| Formula | Symmetry | Case | Functional | Remark | Result | measured |
|---|---|---|---|---|---|---|
| Sc2SiTe | No. 166 | temperature: 300, mass of: Te, mass: 28.1 | Boltzmann equation in the hybrid HSE06, with Te's mass set to 28.1 | - | mean width of the phonons, as a share of their frequency, at 300 K by the Boltzmann equation in HSE06, with one element's mass changed 0.60 %; share of the lattice thermal conductivity that is tunnelling between modes at 300 K by the Boltzmann equation in HSE06, with one element's mass changed 0.64 %; share of the heat-carrying phonons' scattering that is by four-phonon collisions at 300 K by the Boltzmann equation in HSE06, with one element's mass changed 9.7 %; free path beyond which half of the heat is carried at 300 K by the Boltzmann equation in HSE06, with one element's mass changed 28.5 nm | - |
| platinum gallium antimonide (Pt2GaSb) | No. 31 | - | r2SCAN+rVV10 | - | density 13.58 g/cm³; cohesive energy 5.06 eV/atom; states at Fermi level 0.24 per eV per atom | - |
| magnesium orthotellurate | No. 148 | - | DFT-HSE06 | - | calculated band gap 5.10 eV | - |
| La3In5O12 | Pm | - | r2SCANh | without LO-TO splitting | top optical phonon 628 cm-1 | - |
| lanthanum platinum oxide (La2PtO4) | No. 139 | (116)-oriented surface | DFT-r2SCAN | perhaps lowered by a distortion | surface energy 1.04 J/m2 | - |
| GeIn2S | No. 122 | - | DFT-HSE06 | - | complexity factor of the holes in HSE06 2.0; hole mass in HSE06, in the lightest direction 0.97 mₑ; hole mass in HSE06, in the heaviest direction 1.33 mₑ; least vertical distance from the holes' band to the next, near its edge, in HSE06 0.05 eV; assured complexity factor of the holes in HSE06 1.7; assured density-of-states mass of the holes in HSE06 1.66 mₑ | - |
| scandium zirconium nitride (Sc2Zr3N4) | No. 164 | wavelength: 633, thickness: 10 | DFT-PBEsol | - | mean absorption of a small sphere in water from 400 to 700 nm 24.5 μm² per μm³; mean absorption of a small sphere in water from 700 to 1350 nm 7.9 μm² per μm³; mean ε2 of the transitions between bands from 800 to 2500 nm 47.1 | - |
| stillwellite (BCeO5Si) | No. 144 | - | DFT-HSE06 | - | energy of formation -3.14 eV/atom | - |
| silver mercury gallium sulfide (AgHg2GaS4) | No. 121 | - | DFT-HSE06 | - | calculated least direct gap 1.19 eV; calculated band gap with spin-orbit coupling 1.18 eV | - |
| chalcopyrite copper aluminium disulphide | No. 122 | - | r2SCAN+rVV10 with independent particles and HSE06's gap, where absorption reaches 1 per μm | - | photon energy at which absorption reaches 1 per μm 3.39 eV | - |
| RbSmSe4 | P4/nbm | (310) surface | r2SCAN+rVV10 | - | surface energy 0.61 J/m2 | - |
| C3IrN3Sr3 | No. 176 | - | AMSET without the carriers' screening of phonons (r2SCAN's bands fitted to HSE06's, with spin-orbit coupling) | - | share of polar phonons in the pure crystal's scattering of holes at 600 K 91 %; ratio of the best axis's peak power factor with holes at 600 K by AMSET to the worst axis's at that doping 2.1; peak power factor with holes at 600 K by AMSET along the best axis 2.3 μW/(cm K²); conductivity with 10¹⁹ holes per cm³ at 600 K by AMSET 0.00 S/cm; mobility with 10¹⁹ holes per cm³ at 600 K by AMSET 0.0 cm²/(V s) | - |
| In2Si2O7 | C2/m | - | Boltzmann equation in r2SCAN | - | share of the lattice thermal conductivity that is tunnelling between modes at 300 K by the Boltzmann equation in r2SCAN 2.81 %; ratio of the lattice thermal conductivity in r2SCAN at 300 K in the best direction to that in the worst 1.41; lattice thermal conductivity in r2SCAN at 300 K in the worst direction 7.71 W/(m K); mean width of the phonons, as a share of their frequency, in r2SCAN at 300 K 1.6 %; mean lattice thermal conductivity at 300 K by the Boltzmann equation in r2SCAN 9.19 W/(m K) | - |
| AlNaP2S6 | No. 43 | - | r2SCAN+rVV10 | - | bulk modulus 25 GPa | - |
| potassium lithium arsenide (KLi2As) | No. 59 | - | DFT-HSE06 | - | calculated least direct gap 1.44 eV | - |
| intermetallic NbVCo | No. 38 | (211)-oriented surface | DFT-r2SCAN | - | surface energy 2.85 J/m2 | - |
| iron germanide (Fe7Ge3) | No. 12 | - | DFT-r2SCAN | - | density 8.05 g/cm³; energy above competing phases 61 meV/atom; cohesive energy 4.44 eV/atom; states at Fermi level 0.51 per eV per atom | - |
| mercury indium telluride (Hg2In5Te2) | No. 64 | (401)-oriented surface | r2SCAN+rVV10 | - | surface energy 0.48 J/m2 | - |
| Na4SiO4 | P-1 | - | DFT-HSE06 | - | calculated least direct gap 5.13 eV | - |
| magnesium zinc sulfide (MgZn2S3) | No. 36 | - | DFT-HSE06 | - | calculated least direct gap 3.84 eV | - |
| dysprosium nickel arsenide (Dy2NiAs2) | No. 194 | - | DFT-r2SCAN | - | bulk modulus 104 GPa | - |
| Cu3NbSe2Te2 | No. 35 | - | DFT-HSE06 | - | net moment 0.00 μB/atom | - |
| barium hafnium nitride (BaHfN2) | No. 129 | - | DD-r2SCANH with spin-orbit coupling | - | calculated band gap 2.52 eV | band gap = 2.17 eV (polycrystal, optical absorption edge) |
| ordered AlSb0.5P0.5 | No. 122 | - | DFT-r2SCAN | - | shear modulus 41 GPa; Young's modulus 103 GPa | - |